Simulation summary

Crystal, Space group, System, Functional, Remark, Result, experiment
Ga4Al2P5Sb, #156, -, r²SCAN, -, formation energy -0.5 eV per atom, -
SrZnOTe, #186, -, GGA-PBEsol, without LO-TO splitting, highest zone-center phonon 570 cm⁻¹, -
CaMgAu2Ga intermetallic, #119, -, GGA-PBEsol, -, density of states within about 0.2 eV of the Fermi level 0.473 states/eV per atom; shear modulus (Hill average) 12.41 GPa; Young's modulus (Hill average) 35.20 GPa; elastic constant C11 70.99 GPa; elastic constant C12 68.15 GPa; elastic constant C13 67.41 GPa, -
HfSeH2, #31, +1% [100] uniaxial strain, HSE06, -, "calculated smallest direct gap 0.800 eV; energy relative to the unstrained cell 0.765 meV/atom; uniaxial stress, positive in tension 2.211 GPa", -
Ta4Nb3W intermetallic, #123, -, GGA-PBEsol, -, phonon-limited resistivity at 300 K 15 μΩ cm, -
BaLaTe2, R-3m, -1% biaxial strain in the (0001) plane, r²SCAN, -, volume 38 Å³ per atom, -
PtRh2, I4/mmm, -, PET-MAD-S 1.6 (machine-learned potential), -, lowest optical phonon at the zone centre (negative if imaginary) 116.7 cm⁻¹, -
PbO, P42/mnm, -, r²SCAN, -, volume 19 Å³ per atom, PbO (P4/nmm): volume = 19.64 Å³/atom (diffraction)
K2SnHfSe4, P2/m, -, SevenNet-l3i5 (machine-learned potential), -, volume 29 Å³ per atom, -
K2LiI2Br, #71, -, r²SCAN, -, density 3.161 g/cm³; mean distance to the nearest neighbour 3.114 Å; lattice constant a 4.495 Å; lattice constant b 6.928 Å; lattice constant c 14.13 Å; mean distance from the Li site to its 6 nearest neighbours 3.179 Å, -
ordered TaTe1.25Se0.75, #8, -, SOGGA, -, density of states within about 0.4 eV of the Fermi level 0.539 states/eV per atom, -
IrNiSi2, Pmn21, -, optB88-vdW, -, density of states within about 0.2 eV of the Fermi level 0.178 states/eV per atom, -